DFT results

Compound & Space group & Case & Method & Remark & Result & measured \\
\hline
NbSi$_{4}$VZr$_{2}$ & No. 47 & - & GGA-PBEsol & doubtful: it includes the strain energy of another functional's geometry & E$_{f}$ -0.46 eV/atom & - \\
GeSi$_{4}$Sn & No. 20 & - & GGA-PBE & doubtful: it includes the strain energy of another functional's geometry & E$_{f}$ 0.09 eV/atom & - \\
Y3Sc3AlN7 & R3m & - & GGA-PBEsol & doubtful: the gap is so narrow that the bands may be crossed or inverted & calculated band gap 0.08 eV & - \\
Pt2Mo-type Ni$_{2}$V & No. 71 & -1% [010] uniaxial strain & MACE-MPA-0 (machine-learned potential) & - & volume 11.5 A^3/atom & unstrained Ni2V (Immm): volume 11.57 Å³/atom (diffraction) \\
MoSSe & - & ultrathin sheet & GGA-PBE & - & calculated lowest direct band-gap energy E$_{dir}$ 1.707 eV & - \\
C$_{2}$Si$_{2}$SnZr & No. 44 & lattice fixed to that of GeSi$_{2}$C$_{2}$Sn & r²SCAN & - & density of states within about 0.2 eV of the Fermi energy 0.554 states/eV per atom & - \\
CaNbO$_{2}$S & No. 123 & - & DFT-LDA & - & volume 15.2 A^3/atom & - \\
IrNiSi & No. 38 & - & r²SCAN & doubtful: it includes the strain energy of another functional's geometry & E$_{f}$ -0.46 eV/atom & - \\
HfZrSe3Te & P3m1 & +0.5% biaxial strain in the (0001) plane & r2SCAN+D3(BJ) & - & volume 26.8 A^3/atom & - \\
Mo2SeTe3 & P-6m2 & +1% biaxial strain in the (0001) plane & PBE0@PBE & - & calculated band gap 1.35 eV & - \\
A-La$_{2}$O$_{3}$ & - & -3% biaxial (0001) strain at constant perpendicular cell length & GGA-PBEsol & - & directionally averaged hole effective mass (harmonic mean) 1.216 m_e; strain energy per atom 34.85 meV per atom; average in-plane stress (tensile positive) -12.21 GPa & - \\
As$_{5}$Ga$_{3}$In$_{2}$ & No. 160 & - & r2SCAN+rVV10 & - & calculated lowest direct band-gap energy E$_{dir}$ 0.211 eV & Ga0.6In0.4As (alloy, F-43m): band gap 0.9 eV (polycrystal, direct, n-type, extrapolated to 0 K, optical absorption) \\